{"formula": "Al3O7Ta", "sg": "C222_1", "xc": "r2SCAN+rVV10", "remark": "doubtful", "hole mass (harmonic mean over directions) [m_e]": 1.922}
{"formula": "alpha-GaN", "xc": "r2SCAN0", "theoretical band gap [eV]": 3.94, "experiment": "band gap 3.4 eV (2H)"}
{"formula": "BC8 Sn", "xc": "PET-OMAD-S (machine-learned potential)", "energy relative to the P63/mmc structure [meV/atom]": 33.29}
{"formula": "AlGa2N4Sc", "sg": "P-42m", "xc": "r2SCAN", "elastic constant C13 [GPa]": 149.0, "elastic constant C33 [GPa]": 242.1, "elastic constant C44 [GPa]": 114.2, "Poisson's ratio (Hill average)": 0.307, "longitudinal speed of sound in a polycrystal [km/s]": 7.883, "transverse speed of sound in a polycrystal [km/s]": 4.163}
{"formula": "Co8Mo2NbTa", "sg": "P3m1", "case": "-1% uniaxial deformation along [1-100]", "xc": "MACE-MPA-0 (machine-learned potential)", "energy relative to the unstrained cell [meV/atom]": 0.957, "uniaxial stress, positive in tension [GPa]": -2.463}
{"formula": "Ag3Au", "sg": "Pm-3m", "case": "fixed AuZn3 cell", "xc": "PBEsol", "remark": "doubtful", "mean Fermi velocity [10⁵ m/s]": 11.16}
{"formula": "AgGaOS", "sg": "R3m", "xc": "r2SCAN", "remark": "doubtful: it includes the strain energy of another functional's geometry", "formation energy [eV/atom]": -0.72}
{"formula": "Ag6O8SiW", "sg": "R3", "xc": "PET-OMat-S (machine-learned potential)", "elastic constant C44 [GPa]": 15.16, "Poisson's ratio (Hill average)": 0.388, "longitudinal speed of sound in a polycrystal [km/s]": 3.129, "transverse speed of sound in a polycrystal [km/s]": 1.337, "elastic Debye temperature [K]": 178.7}
{"formula": "O2Sc2Te", "sg": "I4/mmm", "xc": "rSCAN", "hole mass (harmonic mean over directions) [m_e]": 0.378}
{"formula": "AuC2N2Na", "sg": "R-3", "case": "under biaxial strain of +1% in the (0001) plane", "xc": "HSE06@PBE", "theoretical band gap [eV]": 2.19}
{"formula": "GeO8Si2Ti", "sg": "Immm", "xc": "MACE-MPA-0 (machine-learned potential)", "formation energy [eV/atom]": -2.59}
{"formula": "rhombohedral BiFeO3", "case": "under biaxial strain of -4.5% in the (0001) plane", "xc": "SCAN", "remark": "not the ground state", "magnetic moment [μB/atom]": 0.92, "experiment": "BiFeO3 (perovskite): saturation moment per atom 0.01 μB (in a saturating field, 5 K, weak ferromagnetism of canted antiferromagnet, epitaxial film, SQUID magnetometry)"}
{"formula": "AuCuI2", "sg": "P3m1", "xc": "PET-OMat-S (machine-learned potential)", "lowest optical phonon at the zone centre (negative if imaginary) [cm⁻¹]": 21.84}
{"formula": "B1 BaSe", "xc": "r2SCAN", "volume [Å³/atom]": 36.7, "experiment": "volume 35.94 Å³/atom (diffraction)"}
{"formula": "Hf3S8Ti", "case": "isolated sheet, biaxially strained in plane by -2%", "xc": "HSE06+D3(BJ)", "theoretical smallest direct gap [eV]": 1.204}
{"formula": "SbScSe3", "case": "isolated sheet", "xc": "PBE", "remark": "doubtful", "electron affinity [eV]": 5.11}